TiPdAgGa (space group F-43m) by GGA-PBEsol -> average volume per atom 15.2 A^3/atom
Mn3CuZn4 (space group Im-3m) by DFT-LDA -> D(E) averaged from about 0.4 eV below to about 0.4 eV above EF 0.598 states/eV per atom, largest local spin magnetic moment μ_spin 3.130 μB
Cs2S3 (space group Cmc21), -1% biaxial strain in the (010) plane by GGA-PBEsol -> unit-cell parameter a 7.488 angstrom, lattice constant b 11.09 angstrom, cell length c 7.855 angstrom, density ρ 3.686 g/cc, mean NN distance 2.606 angstrom, shortest bond length from S to its first coordination sphere 2.090 angstrom; vs expt.: Cs2S3 (Cmc21): a = 7.712, b = 10.939, c = 8.111 Å (diffraction, on the paper's own axes); unstrained Cs2S3 (Cmc21): density = 3.47 g/cm³
GeSi3O8 (space group Cmmm) by GGA-PBE -> directionally averaged hole effective mass (harmonic mean) 1.259 m_e
V2Pb2O6F (space group P1) by PBE+U -> average volume per atom 13.9 A^3/atom
ScAlN2 (space group P4/mmm) by r²SCAN -> lowest zone-center optical phonon frequency (negative if imaginary) 146.4 1/cm
Ni2SeTe (space group P-3m1), on the lattice of Cr2SeTe by GGA-PBE -> largest local spin magnetic moment μ_spin 0.616 μB
Al2NbRu3 (space group P4/mmm) by GGA-PBEsol -> lowest zone-center optical phonon frequency (negative if imaginary) 100.4 1/cm
InGaP2 (space group Pmn2_1), +3% shear strain between [001] and [100] by HSE06@PBE -> theoretical minimum direct energy gap 1.705 eV; vs expt.: unstrained Ga0.5In0.5P (alloy, F-43m): band gap = 1.92 eV (298 K, totally disordered alloy, near 1:1 Ga:In)
10H-silicon carbide (space group P3m1), +3.6% uniaxial strain along [1-100] by GFN1-xTB (tight binding) -> theoretical minimum direct energy gap 2.916 eV; vs expt.: unstrained SiC (3C, F-43m): smallest direct gap = 6.0 eV (298 K)
CdZn3S2Se2 (space group P3m1), at 6 GPa by HSE06+D3(BJ)-ATM -> theoretical band gap 1.94 eV
Ga7As3Sb4 (space group Cm) by HSE -> theoretical band gap 0.66 eV
Rb4MnO3 (space group P-1) by PBE+U -> enthalpy of formation -1.43 eV per atom
SnSi3 (space group R3m), +0.5% uniaxial strain along [11-20] by PET-OMAD-S (machine-learned potential) -> E_strain 0.148 meV per atom, longitudinal stress in uniaxial tension (+) or compression (−) 0.436 GPa
Ag5NiSn2 (space group Pmm2), +6.75% shear strain between [001] and [010] by GGA-PBEsol -> mean NN distance 2.775 angstrom, shortest bond length from Ag to its first coordination sphere 2.778 angstrom, longest Ag–neighbour distance in the first coordination sphere 3.176 angstrom
Al4GeO8 (space group C2/m) by GGA-PBEsol -> average volume per atom 10.0 A^3/atom